First-principles data

| crystal | symmetry | system | method | remark | result | observed |
|---|---|---|---|---|---|---|
| Ga4Al3PAs6 | R3m | - | GGA-PBEsol | - | VRH shear modulus G 42.45 GPa; VRH Young's modulus 106.5 GPa; C11 136.6 GPa; C12 44.10 GPa | - |
| AuInSn(0001) slab | #166 | 15.3 Å thick film | r²SCAN | - | calculated band gap 0.0 eV | - |
| LaNiZn | P-62m | (10-10) surface, 18.5 Å film | PW91 | - | average DOS within approximately ±0.2 eV of the Fermi level 0.760 states/eV per atom | - |
| Au2AgPd5In2 | Pm | - | GGA-PBE | doubtful: it includes the strain energy of another functional's geometry | ΔH_mix relative to AuAg₃In (R3m) and AuPd₃In (R3m) -38.70 meV atom⁻¹ | - |
| Ba₄In₂S₅Te₂ | #127 | neutral S-on-Te antisite defect, 26 atoms/cell | GGA-PBE | - | mean radial shift ⟨Δr⟩ of the defect's first neighbours (negative if inward) -0.062 angstrom; maximum change in position of a host atom 0.069 angstrom | - |
| famatinite (Cu₃SbS₄) | - | substitutional Zn impurity at the Cu site (site 2 of 2), x_Zn = 8.33% | DFT-LDA | - | average DOS within approximately ±0.4 eV of the Fermi level 0.322 states/eV per atom | - |
| Li₃AgBe₄P₄ | #107 | - | GGA-PBE | - | conduction-band effective mass 0.50 m0 | - |
| La₃PTe₂(110) slab | #139 | 9.5 Å thick film | GGA-PBEsol | - | workfunction 3.0 eV | - |
| B1 TiC | - | substitutional N impurity at the C site, site fraction 1/27 | GGA-PBE | doubtful | substitution energy -2.0 eV | - |
| MgSn₂O₃ | #67 | atomically thin sheet, number of layers: 2 | PBE+D3(BJ) | - | ⟨dNN⟩ 2.112 angstrom; separation of the outermost nuclei along the surface normal 7.021 angstrom; average interlayer spacing 4.770 angstrom | - |
| ZrTi2N3 | P-3m1 | neutral N interstitial, 24-atom cell, from the pure elements | GGA-PBEsol | - | energy of formation 4.3 eV | - |
| BiAlS₃ | #156 | atomically thin sheet, 1L | DFT-LDA | doubtful | E_vac − E_CBM 3.8 eV | - |
| IrPtNi2Si4 | Pm | - | r2SCAN+rVV10 | - | average DOS within approximately ±0.4 eV of the Fermi level 0.275 states/eV per atom | - |
| ordered Mg₀.₅Zn₀.₅O | #166 | neutral vacant Mg site, 32-site supercell, all Δμ = 0 relative to the elemental phases | SevenNet-0 (machine-learned potential) | - | energy of formation 7.0 eV | - |
| Cd2HgZn2S5 | R3m | (11-20) surface, 8.1 Å film | GGA-PBE | - | surface formation energy 0.3 J m-2 | - |
| Zr4PtPd3Si4 | Pm | V substituting for Zr (site 2 of 4), 1 in 8 | GGA-PBE | - | substitution energy 1.8 eV | - |
| NiAgIn4 | I422 | - | r²SCAN | - | average volume per atom 20 A^3/atom | - |
| KLuF₄(11-20) slab | #166 | 3.9 Å thick film | optB88-vdW | - | calculated band gap 5.9 eV | - |
| CdSnAs₂(11-20) slab | #166 | 4.0 Å thick film | rSCAN | - | E_vac − E_CBM 4.0 eV | CdSnAs2 (I-42d): electron affinity = 4.9 eV |
| Ga₄PN₃ | #215 | - | GGA-PBEsol | doubtful: it includes the strain energy of another functional's geometry | ΔH_mix relative to GaN (F-43m) and GaP (F-43m) 201.5 meV atom⁻¹ | - |
| InGaTe2 | R-3m | neutral In interstitial, 28-atom cell | PW91 | - | average DOS within approximately ±0.4 eV of the Fermi level 0.425 states/eV per atom | - |
| LuScSbBi | #160 | - | WC | - | average DOS within approximately ±0.2 eV of the Fermi level 0.178 states/eV per atom; average Fermi velocity 7.095 10⁵ m/s | - |
| Ta₃Nb₂Si₃C₂ | #44 | - | DFT-LDA | - | average DOS within approximately ±0.4 eV of the Fermi level 0.636 states/eV per atom | - |
| Ga₃P₂As(010) slab | #44 | 17.5 Å thick film | HSE06@PBE | - | calculated band gap 1.5 eV | - |
| sphalerite-type CdSe(110) slab | - | 8.8 Å thick film | GGA-PBEsol | doubtful: it includes the strain energy of another functional's geometry | surface formation energy 0.3 J m-2 | - |
| 3R-MoSe₂ | #160 | atomically thin sheet, number of layers: 3 | r2SCAN+rVV10 | - | calculated band gap 1.0 eV | MoSe2 (R3m): optical gap = 1.54 eV (nanostructure, 1 layer, photoluminescence) |
| D0a Cu₃Al(100) slab | - | 6.4 Å thick film | revPBE | - | average DOS within approximately ±0.2 eV of the Fermi level 0.439 states/eV per atom | - |
| AlTaO₄ | #36 | - | SevenNet-l3i5 (machine-learned potential) | - | formation enthalpy -2.7 eV/atom | - |
| ordered CdSn₀.₅Ge₀.₅O₃ | #146 | neutral vacant Ge site, 40 atoms/cell | r²SCAN | - | mean radial shift ⟨Δr⟩ of the defect's first neighbours (negative if inward) 0.121 angstrom; maximum change in position of a host atom 0.612 angstrom | - |
| GaPO₄(110) slab | #20 | 14.5 Å thick film | GGA-PBE | doubtful: it includes the strain energy of another functional's geometry | surface formation energy 0.6 J m-2 | - |
| NbNO | I41md | (110) surface, 5.6 Å film | HSE06@PBE | - | E_vac − E_CBM 3.8 eV | - |
| Y2O3 | R-3c | - | GGA-PBEsol | - | average volume per atom 14 A^3/atom | Y2O3 (Ia-3): volume = 14.81 Å³/atom (diffraction) |